DFT results

PBEsol gives monoclinic scandium indium nitride Sc₄InN₅ (C2/m) (under uniaxial strain of +1% in the [100] direction) a volume of 11.5 Å³/atom.
MACE-MPA-0+D3(BJ) (machine-learned potential) gives orthorhombic tungsten molybdenum selenide WMoSe₄ (Pmmn) (under uniaxial strain of +1% in the [010] direction) a volume of 20.8 Å³/atom.
PBEsol gives tetragonal HgSnSeTe (P4/mmm) a volume of 26.7 Å³/atom.
PBEsol gives monoclinic intermetallic Ag₃CuNi₂Sn₂ (Pm) a volume of 15.5 Å³/atom.
PW91 gives FePtNi (P3m1) (+1% biaxial strain in the (0001) plane) a volume of 13.4 Å³/atom.
PET-MAD-S 1.6 (machine-learned potential) predicts that monoclinic intermetallic W₅Mo₃ (P2) (at 12 GPa) has a volume of 15.1 Å³/atom.
GFN1-xTB (tight binding) predicts that orthorhombic cobalt nickel aluminum silicide Co₂Ni₂AlSi₇ (Fmm2) has a volume of 14.5 Å³/atom.
CHGNet 0.3.0 (machine-learned potential) predicts that Be2C (Fm-3m) (+1.5% uniaxial strain along [110]) has a volume of 6.8 Å³/atom. Experiment gives unstrained Be2C (Fm-3m) a volume of 6.77 Å³/atom (diffraction).